* GaSe3Y in P3m1: HSE06+D3(BJ) calculated band-gap energy 1.07 eV
* CuMg2Sc2 in I4/mmm, -1.5% uniaxial strain along [100], other dimensions held: SevenNet-0 (machine-learned potential) lowest zone-center optical phonon frequency (negative if imaginary) 96.39 cm^-1
* hcp Fe in P63/mmc, +2.25% shear strain between [0001] and [1-100]: vdW-DF-cx (remark: without LO-TO splitting) highest phonon wavenumber at q = 0 (without LO–TO splitting) 342 cm^-1
* Na2O6SnTe in R3, +1% uniaxial strain along [0001]: DFT-r2SCAN lowest zone-center optical phonon frequency (negative if imaginary) 144.3 cm^-1, average electronic part of the relative permittivity 3.078, isotropically averaged refractive index n(λ → ∞) 1.754, ne − no -0.197
* Ag4Zn in Immm: DFT (LDA) DOS within ~0.2 eV of EF 0.291 states/eV per atom
* Cs2NbOCl5 in I4mm: TM heat of formation -2.01 eV per atom
* BeSeTe3Zn3 in Amm2: DFT-r2SCAN average electronic part of the relative permittivity 7.269, isotropically averaged refractive index n(λ → ∞) 2.696
* BaPtZn in P-6m2: BLYP elastic-constant Debye temperature TD 183.5 K
* PtSe2I6 in P-1: rVV10 crystallographic density Dx 5.628 g cm⁻³, average distance from each atom to its closest neighbor 2.624 Å, lattice parameter c 10.15 Å, mean first-shell distance at the I site 2.695 Å
* AlNi2Ta in Fm-3m, +1% biaxial strain in the (001) plane, other dimensions held: DFT-PBEsol lowest zone-center optical phonon frequency (negative if imaginary) 117.0 cm^-1
* Au2CuMg3 in Cmmm: r2SCAN+rVV10 V/N 16.6 Å^3/atom
* In3GaTe2Se2 in R3m, +1.5% shear strain between [1-100] and [11-20]: rVV10 lowest zone-center optical phonon frequency (negative if imaginary) 18.40 cm^-1
* LiBaAgVSe4 in I-4: DFT-PBEsol (remark: without LO-TO splitting) highest phonon wavenumber at q = 0 (without LO–TO splitting) 329 cm^-1
* AlSb (aluminum antimonide) in P63/mmc, +1% biaxial strain in the (0001) plane: DFT-HSE06 (remark: without LO-TO splitting) highest phonon wavenumber at q = 0 (without LO–TO splitting) 304 cm^-1; vs lab value: unstrained AlSb (F-43m): highest zone-centre phonon 319 cm⁻¹ (infrared reststrahlen reflectivity)
* CdMg2O4Zn in P-4m2, +3% biaxial strain in the (001) plane: DFT-HSE06 calculated Eg (direct) 2.935 eV
* BrCl (bromine chloride) in Cmcm: r2SCAN+D3(BJ) (remark: doubtful: it relaxed to a cell whose proportions differ from the given one's by over 8%; without LO-TO splitting) highest phonon wavenumber at q = 0 (without LO–TO splitting) 279 cm^-1
* L12 TiAl3 in Pm-3m: DFT-PBEsol V/N 15.4 Å^3/atom
* Pd5Ta in Cmmm, +0.8% biaxial strain in the (010) plane: optB88-vdW DOS within ~0.2 eV of EF 0.526 states/eV per atom
* CuTiZr2 in P4/mmm, +3% biaxial strain in the (100) plane: DFT-HSE06 V/N 19.5 Å^3/atom
* BCu2InTe4 in I-4: DFT-PBEsol elastic-constant Debye temperature TD 237.9 K
* NiPRu in P-62m: MACE-MPA-0 (machine-learned potential) lowest zone-center optical phonon frequency (negative if imaginary) 75.87 cm^-1
* B1 magnesium selenide, -1.2% uniaxial strain along [001]: PET-OMat-S (machine-learned potential) V/N 20.7 Å^3/atom
* Ag3La2Pt4Zn in C222, +2% biaxial strain in the (100) plane: DFT-r2SCAN unit cell dimension a 5.542 Å, unit-cell parameter b 13.10 Å, lattice parameter c 5.753 Å, crystallographic density Dx 11.51 g cm⁻³, average distance from each atom to its closest neighbor 2.771 Å, smallest first-neighbour distance of zinc 2.681 Å
* wurtzite aluminum nitride, -3.6% biaxial strain in the (10-10) plane: PET-OMat-S+D3(BJ) (machine-learned potential) V/N 9.9 Å^3/atom; vs lab value: unstrained AlN (P63mc): volume 10.43 Å³/atom (diffraction)